Simulation summary

Crystal  Space group  System  Method  Remark  Result  measured
CdCu4Pd15  P4/mmm  -  HSE06 hybrid DFT  -  theoretical energy band gap 0.00 eV  -
GdFeO3-type BiMnO3  -  -  r2SCAN meta-GGA  -  net spin moment 0.80 μB per atom  BiMnO3 (phase not stated): saturation moment per atom = 0.72 μB (bulk, low temperature, per perovskite unit cell)
Cu3SeTe3V  R3m  -  HSE06 hybrid DFT  -  theoretical energy band gap 1.10 eV  -
Cu2Te3  C2/m  -  vdW-DF-cx  -  volume 22.6 Å3/atom  -
Fe2Ni3  C2/m  -  r2SCAN meta-GGA  -  K0 200 GPa  -
(310)-oriented Co4FeGa surface  C2/m  -  r2SCAN meta-GGA  -  work function φ 4.77 eV  -
MoTa2Tc  Fm-3m  -  r2SCAN meta-GGA  -  volume 16.3 Å3/atom  -
defect chalcopyrite Ga2HgSe4  I-4  -  G0W0 from r2SCAN (with r2SCAN's spin-orbit coupling added)  -  minimum vertical band gap from one-shot GW with spin-orbit coupling 1.96 eV; theoretical G0W0+SOC direct–fundamental gap difference 0.00 eV  -
Cs2LiTlF6  Fm-3m  -  HSE06 hybrid DFT  -  theoretical energy band gap 5.45 eV  -
GeSeSn4Te4  R3m  -  HSE06+D3  -  theoretical energy band gap 0.27 eV  -
β-FeMoO4  C2/m  -  r2SCAN+U  -  energy lowering from the trial's own spin structure to the most stable one found, whether collinear or non-collinear 0.0 meV per magnetic atom; noncollinear stabilization energy with the crystal structure held fixed 0.0 meV per magnetic atom; energy lowering from the most stable collinear to a non-collinear spin structure 0.0 meV per magnetic atom; noncoplanar energy gain ΔE vs. the lowest collinear or coplanar spin arrangement 0.0 meV per magnetic atom; energy of the FM state above the lowest magnetic order (collinear or noncollinear) 1.4 meV per magnetic atom; magnetization allowing for noncollinear spins 0.00 T  -
Sr2NiCu  P63/mmc  -  rev-vdW-DF2  -  crystal density 4.15 g cm⁻³; energy relative to competing phases 15 meV atom⁻¹; electronic DOS g(EF) 0.82 per eV per atom  -
AsInSn  Imm2  -  HSE06 hybrid DFT  -  theoretical energy band gap 0.00 eV  -
Ag4K2S3  C2/m  -  HSE06 hybrid DFT  -  Young's modulus E from the HSE06 hybrid functional 36 GPa; modulus of elasticity in shear 14 GPa; bulk modulus 34 GPa; smallest directional shear modulus 8.7 GPa; relative contribution of the least compressible direction to the bulk compressibility 23.5 %  -
Ge2Mn2Sm  I4/mmm  double counting: fixed, kelvin: 600  PBEsol+DMFT at 600 K with a fixed double counting, paramagnetic  4f levels left out; 4f moments left out  DMFT bandgap Eg in the PM phase 0.0 eV; max. long-lived local moment mz (DMFT, PM phase) 3.10 Bohr magnetons; largest instantaneous local magnetic moment along one axis from DMFT 3.40 Bohr magnetons  -
HfO4Zn2  P4322  -  HSE06 hybrid DFT  -  theoretical minimum vertical gap between the valence and conduction bands 4.64 eV  -
IrMn3  P63/mmc  -  r2SCAN meta-GGA  -  highest magnetic moment on any atom 3.75 Bohr magnetons; Js 0.83 T; absolute value of the spin polarization at EF 33 %; energy gain of the FM state over the most stable alternative spin configuration -333 meV per magnetic atom  IrMn3 (phase not stated): ordered moment = 2.6 μB (for Mn)
Ag3Rb3Sb2  R-3m  -  r2SCAN+rVV10  -  ΔHf -0.39 eV/atom  -
Ga2O9Y4  P21/c  -  r2SCAN meta-GGA  -  modulus of elasticity in shear 63 GPa; Young's modulus 163 GPa  -
Cr3P  I-4  -  r2SCAN+DMFT at 600 K with a fixed double counting, paramagnetic  -  DMFT bandgap Eg in the PM phase 0.0 eV; largest instantaneous local magnetic moment along one axis from DMFT 2.18 Bohr magnetons; max. long-lived local moment mz (DMFT, PM phase) 0.56 Bohr magnetons  -
N2SiTi4  Cmcm  -  r2SCAN meta-GGA  -  theoretical energy band gap 0.00 eV  -
Sr2Fe2Si2C  C2/m  -  r2SCAN meta-GGA  -  highest magnetic moment on any atom 1.26 Bohr magnetons; Js 0.00 T; absolute value of the spin polarization at EF 0.00 %; energy gain of the FM state over the most stable alternative spin configuration -31 meV per magnetic atom  -
AgAs2Ga3Se2  P-4m2  -  r2SCAN meta-GGA  -  ΔHf -0.48 eV/atom  -
clinopyroxene MgGeO3  C2/c  -  r2SCAN meta-GGA  -  theoretical energy band gap 3.45 eV  MgGeO3 (Pbca): optical gap = 5.68 eV (polycrystal, 295 K, diffuse reflectance)
Heusler GaPd2Sc  -  -  r2SCAN+rVV10  -  volume 15.7 Å3/atom  volume = 15.97 Å³/atom (diffraction)
benitoite-type BaO9Si4  -  -  diffusion Monte Carlo on cohesion (with LDA's fixed nodes)  -  cohesive energy E_coh from diffusion quantum Monte Carlo 6.43 eV/atom  -
CuGaMg2S4  I-42m  -  HSE06 hybrid DFT  -  theoretical minimum vertical gap between the valence and conduction bands 2.96 eV; theoretical energy gap including spin-orbit interaction 2.95 eV  -
(010)-oriented I2STl4 surface  Pbam  -  r2SCAN+rVV10  -  surface energy 0.23 J/m^2  -
(310)-oriented CaGeLi2Se4 surface  I-42m  -  r2SCAN meta-GGA  -  surface energy 0.44 J/m^2  -
(221)-oriented Cu2SnTh2 surface  P4/mbm  -  r2SCAN+rVV10  -  surface energy 1.48 J/m^2  -
HfO4V  C2/m  -  HSE06 hybrid DFT  -  theoretical minimum vertical gap between the valence and conduction bands 3.18 eV  -
Cs2Se4Te  C2/m  -  r2SCAN+rVV10  -  volume 35.1 Å3/atom  -